Simulation summary

## ScY2MgN in #123
HSE results
volume: 21.5 Å³/atom

## Ga2Au2Se3S in #8
rVV10 results
volume: 26.4 Å³/atom

## NbHf2YO8 in #82
r²SCAN results
volume: 11.6 Å³/atom

## BiMgCsBr6 in #149
GGA-PBEsol results
volume: 39.4 Å³/atom

## LiLa2AuO2Te2 in P-4m2, +1.5% biaxial strain in the (001) plane
r²SCAN+D3(BJ) results
volume: 21.6 Å³/atom

## AgPt2Y in #139
GGA-PBEsol results
volume: 17.6 Å³/atom

## Heusler AlRu2Nb, uniaxial strain ∥ [001]: +1.6%
r²SCAN results
volume: 14.7 Å³/atom
measured: unstrained AlRu2Nb (Fm-3m): volume 14.43 Å³/atom (diffraction)

## Ga2AlMo3Sb3 in #42
HSE results
volume: 16.9 Å³/atom

## Ga2Au2ScCa in #164, under 4 GPa pressure
GGA-PBEsol results
volume: 18.6 Å³/atom

## MoW2NbSi8 in #65
HSE results
volume: 13.6 Å³/atom

## AgSrO2 in #12, uniaxial strain ∥ [001]: +2.4%
r²SCAN results
volume: 15.6 Å³/atom

## AlScO3 perovskite
SevenNet-0+D3(BJ) (machine-learned potential) results
volume: 9.3 Å³/atom
measured: volume 9.30 Å³/atom (293 K, diffraction)

## In2Zn2CdO6 in #160, (11-20) in-plane biaxial strain of +3%
SevenNet-0 (machine-learned potential) results
volume: 14.4 Å³/atom

## AlCl3 in #148, under 3 GPa pressure
DFT-LDA results
volume: 19.0 Å³/atom
measured: AlCl3 (C2/m) at ambient pressure: volume 22.09 Å³/atom (diffraction)

## Ni2LaMgAs2 in #164
r²SCAN results
volume: 17.3 Å³/atom

## NiTi2 in #139, (001) in-plane biaxial strain of +2.4%
GGA-PBEsol results
volume: 14.4 Å³/atom
measured: unstrained NiTi2 (Fd-3m): volume 14.94 Å³/atom (diffraction)